Calculated properties

According to r2SCAN+rVV10, Be1 Cd1 P4 Sn2 (I-4) has an average volume per atom of 22.3 Å³/atom.
According to r2SCAN+rVV10, Li1 S4 Ti2 (C2/m) has an average volume per atom of 17.6 Å³/atom.
At the r2SCAN+rVV10 level, As1 In1 S4 (P2/m) shows an average volume per atom of 21.3 Å³/atom.
At the DFT (r2SCAN) level, Al1 S3 Y1 (Ama2) shows an average volume per atom of 26.5 Å³/atom.
According to DFT (r2SCAN), La3 P4 Rh4 (Immm) has an average volume per atom of 18.6 Å³/atom.
According to DFT (r2SCAN), Ba2 O7 Sn2 Sr1 (I4/mmm) has an average volume per atom of 15.1 Å³/atom.
According to r2SCAN+rVV10, As3 Sb1 Se6 (P-1) has an average volume per atom of 26.9 Å³/atom.
According to DFT (r2SCAN), Ni2 Sb1 Y5 (I4/mcm) has an average volume per atom of 24.4 Å³/atom.
At the optB86b-vdW level, Ag2 C2 Ca1 O6 (P-1) shows an average volume per atom of 12.6 Å³/atom.
According to r2SCAN+rVV10, RbZn4P3 (P4/mmm) has an average volume per atom of 20.2 Å³/atom. As measured, RbZn4P3 (P4/mmm) has a volume of 20.74 Å³/atom (200 K, diffraction).
At the r2SCAN+rVV10 level, As7 Ge4 In1 Rb2 (P2_1/m) shows an average volume per atom of 26.4 Å³/atom.
At the r2SCAN+rVV10 level, Os1 Ta6 W5 (Immm) shows an average volume per atom of 16.5 Å³/atom.
At the r2SCAN+rVV10 level, As1 La3 S6 (Cmc2_1) shows an average volume per atom of 27.0 Å³/atom.
According to DFT (r2SCAN), O1 Sc6 (P-31m) has an average volume per atom of 20.9 Å³/atom.
According to r2SCAN+rVV10, SiSe2 (P42/nmc) has an average volume per atom of 24.5 Å³/atom. In the lab, SiSe2 (Ibam) shows a volume of 28.25 Å³/atom (diffraction).
According to r2SCAN+U, Mn3 Mo1 O6 (R-3) has an average volume per atom of 11.8 Å³/atom.